First-principles data

Q: What does MACE-MPA-0 (machine-learned potential) give for Sn3Si3C4Ge2 [Cm] (+0.8% biaxial strain in the (001) plane)?
A: The volume is 17 Å³/atom.

Q: What does DFT-HSE06 give for KHg2PSe4 [I222]?
A: The computed smallest direct gap is 1.045 eV and the hole mass (harmonic mean over directions) is 0.319 m_e.

Q: What does DFT-PBEsol give for LaMnSiN [P4/nmm] (spins alternating (110) planes)?
A: The volume is 15 Å³/atom.

Task: estimate the DFT-r2SCAN result for AgInPb5 [P4/mmm].
Answer: volume 30 Å³/atom

Q: What does DFT-HSE06 give for silver copper sulfide [Cmcm] (-1% biaxial strain in the (001) plane)?
A: The computed band gap is 0.7 eV.
Experimentally, unstrained AgCuS (room-temperature orthorhombic (beta), Cmc21) has a band gap of 0.9 eV (optical diffuse reflectance).

Q: What does TASK give for LaCdPTe [R-3m]?
A: The mean electron effective mass is 0.23 m_e.

Task: estimate the r2SCAN+D3(BJ)-ATM result for Ba2Li6In [P-3m1].
Answer: volume 29 Å³/atom

Q: What does r2SCAN+D4 give for C2H6N10O2 [P-1] (+2% biaxial strain in the (001) plane)?
A: The volume is 9 Å³/atom.
As measured, unstrained C2H6N10O2 (P-1) has a volume of 8.77 Å³/atom (298 K, diffraction).

Q: What does MACE-MPA-0 (machine-learned potential) give for Dy2SbO2 [I4/mmm]?
A: The formation energy is -2.8 eV/atom.

Q: What does DFT-r2SCAN give for MoCo5 [Cmmm] (-3% biaxial strain in the (100) plane)?
A: The computed band gap is 0.0 eV.

Task: estimate the SCAN result for CaSb2O4 [I4/mmm].
Answer: formation energy -1.8 eV/atom

Task: estimate the SG4 result for In4Ga2P3As3 [P-4m2] (remark: without LO-TO splitting).
Answer: highest zone-center phonon frequency 333 cm-1